{"compound": "BeAlF5", "space_group": "I-4", "method": "r²SCAN", "formation energy [eV/atom]": -3.69}
{"compound": "NiAs-type chromium antimonide", "space_group": "P63/mmc", "method": "r2SCANh", "computed band gap [eV]": 0.00, "observed": "band gap 0 eV (a metal, no gap)"}
{"compound": "Na2LiAs", "space_group": "P63/mmc", "method": "HSE06", "computed band gap [eV]": 1.14}
{"compound": "Li2AgAsSe4", "space_group": "Pmn21", "method": "r²SCAN", "magnetic moment [μB/atom]": 0.00}
{"compound": "NaLi3(SO4)2", "space_group": "P1", "method": "HSE06", "formation energy [eV/atom]": -1.93}
{"compound": "NaMn2CrO6", "space_group": "P63/mcm", "method": "r2SCAN+U", "remark": "the magnetic order is undecided", "largest atomic moment [μB]": 2.75, "magnetisation [T]": 0.84, "lead of parallel spins over the best other order [meV per magnetic atom]": 0.0}
{"compound": "Rb2LiRhBr6", "space_group": "Fm-3m", "method": "r2SCAN+rVV10", "formation energy [eV/atom]": -1.35}
{"compound": "CaNiC2", "space_group": "Cc", "method": "GGA-PBE", "density [g/cm³]": 4.01, "energy above competing phases [meV/atom]": -37, "cohesive energy [eV/atom]": 5.78}